Simulation summary

PBE gives silver sulfide (Cmcm) an elastic Debye temperature θ<sub>D</sub> of 138.5 K. Experiment gives Ag2S (α, monoclinic, P21/c) a Debye temperature of 70 K.

GW (G0W0@PBE) gives strontiofluorite (strontium fluoride) (+1.5% biaxial strain in the (001) plane) a calculated lowest direct bandgap of 9.894 eV.

GFN1-xTB (tight binding) gives indium nitride a frequency of the lowest Γ-point optical mode (negative values denote imaginary frequencies) of 67.89 cm-1.

PBE gives Ni<sub>5</sub>Zn<sub>4</sub>Ga (P4/m) (-2.4% uniaxial strain along [001]) an a of 6.689 angstrom, a c lattice constant of 2.711 angstrom, a mass density of 8.554 g/cm^3, an average nearest-neighbour interatomic distance of 2.492 angstrom, a shortest Ni–X distance (X in the first shell) of 2.475 angstrom and a longest Ni bond length in the first coordination shell of 3.082 angstrom.

PBE gives Pt<sub>3</sub>NiSi<sub>4</sub> (Pm) (+2% biaxial strain in the (001) plane, other dimensions held) (remark: doubtful) an E<sub>strain</sub> of 13.18 meV atom⁻¹.

r2SCAN+rVV10 predicts that TiMoSe<sub>2</sub>Te<sub>2</sub> (Pm) (at 1 GPa) has an electronic density of states near the Fermi level (within about 0.4 eV) of 0.582 states/eV per atom.

PBEsol predicts that Pb<sub>2</sub>CGe (P3m1) has a frequency of the lowest Γ-point optical mode (negative values denote imaginary frequencies) of 17.61 cm-1.

PBEsol gives lutetium pyrosilicate (Fd-3m) (on the lattice of Lu2Ti2O7) a total (electronic + ionic) dielectric constant of 61.3.

SevenNet-l3i5 (machine-learned potential) predicts that BaCuRuAs<sub>2</sub> (I-4m2) has a K<sub>0</sub> of 64 GPa.

PBE0@PBE gives BaSb2O6 (P-31m) (+1.6% biaxial strain in the (0001) plane) a calculated band gap of 5.08 eV.

r2SCAN predicts that Ca<sub>2</sub>SnTiO<sub>6</sub> (Pmm2) has a polycrystalline shear wave velocity of 3.470 km/s and an elastic Debye temperature θ<sub>D</sub> of 498.2 K.

GFN1-xTB (tight binding) predicts that germanium has an arithmetic mean of the Voigt and Reuss shear moduli of 33.98 GPa, an isotropic Young's modulus in the Voigt–Reuss–Hill (VRH) scheme of 87.66 GPa, a C<sub>11</sub> of 105.3 GPa, a C<sub>12</sub> of 51.61 GPa, a C<sub>44</sub> of 39.80 GPa and a ν<sub>H</sub> of 0.290. Experiment gives it a shear modulus of 53 GPa, a Young's modulus of 138 GPa, a C11 of 128.5 GPa, a C12 of 47.9 GPa (single crystal, 293 K, ultrasonic), a C44 of 67 GPa (cubic, single crystal, 298 K, adiabatic) and a Poisson's ratio of 0.26 (diamond, 300 K).

PBE predicts that Pb2ZrTiO6 (R3m) (-1% biaxial strain in the (0001) plane) has an electron band mass of 1.35 m_e.

PBEsol gives Mg<sub>2</sub>Zn<sub>3</sub>O<sub>5</sub> (Imm2) (remark: without LO-TO splitting) an ω<sub>max</sub>(Γ) of 577 cm-1.

MACE-MPA-0 (machine-learned potential) gives In<sub>2</sub>GaAlO<sub>6</sub> (Cm) (remark: without LO-TO splitting) an ω<sub>max</sub>(Γ) of 687 cm-1.

PBE gives SiGe (R3m) an atomic volume of 22.4 Å³ per atom.

r2SCAN gives sodium tellurite (Pma2) a calculated lowest direct bandgap of 3.584 eV.

PBE+D3(BJ) gives Zr<sub>4</sub>S<sub>5</sub>Te<sub>3</sub> (Pm) an electronic density of states near the Fermi level (within about 0.4 eV) of 0.195 states/eV per atom.

PBEsol gives CsRbClI (P4mm) (remark: doubtful) an orientationally averaged effective hole mass (harmonic average) of 1.220 m_e.

PBEsol gives defect chalcopyrite HgGa2S4 (I-4) a formation enthalpy of -0.59 eV atom⁻¹.

LDA predicts that AgSbBr4 (P3m1) (remark: without LO-TO splitting) has an ω<sub>max</sub>(Γ) of 179 cm-1.

PET-OMat-S (machine-learned potential) predicts that Co<sub>3</sub>RhAl<sub>4</sub> (Im-3m) (on the lattice of Ru3RhAl4) has a K<sub>0</sub> of 112 GPa.

rigid-ion Morse (force field) predicts that GeSi<sub>3</sub>O<sub>8</sub> (Pmmm) (remark: without LO-TO splitting) has an ω<sub>max</sub>(Γ) of 1023 cm-1.

LDA gives Mo2SSe3 (P3m1) a calculated band gap of 0.61 eV.